Calculated properties

According to HSE06, Ga3AlP2As2 (space group P1) has a calculated largest eigenvalue gap in the neighborhood of the Fermi level of 2.063 eV and a calculated highest occupied to lowest unoccupied eigenvalue gap of 2.063 eV.
At the PBEsol level, ordered Mg₀.₄Zn₀.₄Cd₀.₂O (space group #8) shows a conduction-band effective mass of 0.21 m₀.
According to EAM (force field), the (100) surface of NiCu2 (space group Immm) (6.2 Å film) has a surface formation energy of 2.56 J/m^2.
According to PBE, CsAuI₂Cl (space group #139) has a conduction-band effective mass of 0.21 m₀.
According to r2SCAN, a neutral oxygen monovacancy in Hf₆O (space group #163) (42-atom supercell, Hf-rich conditions) has an E_f of 0.12 eV.
At the PBEsol level, In2GaAl3P3As3 (space group Cm) shows a conduction-band effective mass of 0.10 m₀.
At the PBE level, Lu₂Y₂N₃F₃ (space group #6) shows a conduction-band effective mass of 0.46 m₀.
At the PBE level, the (11-20) surface of HgIn (space group #166) (5.6 Å thick film) shows a mean NN distance of 3.101 Å, a distance between the top and bottom atomic planes of the slab of 3.820 Å and a shortest interatomic contact of 3.081 Å.
At the rev-vdW-DF2 level, a neutral Ge-on-Si antisite (site 4 of 4) in Pt2GeSi (space group Pm) (32-atom cell, from the pure elements) (remark: doubtful: it includes the strain energy of another functional's geometry) shows an E_f of 0.54 eV.
At the PBE+D4 level, neutral copper on the aluminum site in C16 Al₂Cu (24-atom supercell, Al-rich conditions) (remark: doubtful: it includes the strain energy of another functional's geometry) shows an E_f of 0.91 eV.
At the AM05 level, the (100) surface of AuIn₄ (space group #12) (6.0 Å thick film) (remark: doubtful: it includes the strain energy of another functional's geometry) shows a surface formation energy of 0.53 J/m^2.
At the PBEsol level, AgCl (space group P63mc) shows a V/N of 25.5 Å³/atom. In experiments on AgCl (Fm-3m), the volume is 21.33 Å³/atom (diffraction).
According to PBEsol, the (11-20) surface of AlNb2 (space group P63/mmc) (4.6 Å film) has a mean NN distance of 2.674 Å, a distance between the top and bottom atomic planes of the slab of 2.847 Å and a shortest interatomic contact of 2.658 Å.
At the PBE+D3(BJ) level, ordered GaTe₀.₅Se₀.₅ (space group #164) shows a unit cell dimension a of 3.932 Å, a lattice parameter c of 16.24 Å, a ρ of 5.284 g/cm3, a mean NN distance of 2.512 Å and an average layer spacing d_avg of 8.121 Å.
At the HSE06@PBE level, the (11-20) surface of rhombohedral GeTe (12.5 Å thick film) shows a calculated E_gap of 0.91 eV. In experiments on bulk GeTe (R3m), the optical gap is 0.5 eV.
According to r2SCAN, TiMo₆ (space group #12) has a formation enthalpy of -0.08 eV/atom.
At the r²SCAN+SOC level, a (100)-oriented film of NbMo₅ (slab thickness ca. 8 Å, Miller indices {111} in the underlying cubic lattice, W substitution at the outermost Mo positions) shows a DOS within ~0.2 eV of EF of 0.726 states/eV per atom.
At the r2SCAN level, Ta₃W₃C₅ (space group #8) shows a V/N of 11.4 Å³/atom.
At the PBEsol level, Ta4VC5 (space group Immm) shows a V/N of 10.6 Å³/atom.
According to vdW-DF-C09, neutral magnesium on the selenium site in kieserite-type MgH₂SeO₅ (supercell size: 36 atoms, reference: pure elements) (remark: doubtful: it includes the strain energy of another functional's geometry) has an E_f of 2.43 eV.
At the PBEsol level, the (100) surface of ordered Hf₀.₅Ti₀.₅O₂ (space group #51) (7.8 Å thick film) shows an electron affinity of 4.40 eV.
At the PBEsol level, Rb2CdHgF6 (space group Fm-3m) (remark: doubtful) shows an orientationally averaged effective hole mass (harmonic average) of 0.921 m₀.
According to PBEsol, the (010) surface of ReCoP (space group #62) (3.8 Å thick film) has a surface formation energy of 2.44 J/m^2.
According to PBEsol, the (010) surface of ordered GeS₀.₅Se₀.₂₅Te₀.₂₅ (space group #8) (7.9 Å thick film) has an ionization potential (IP) of 4.85 eV.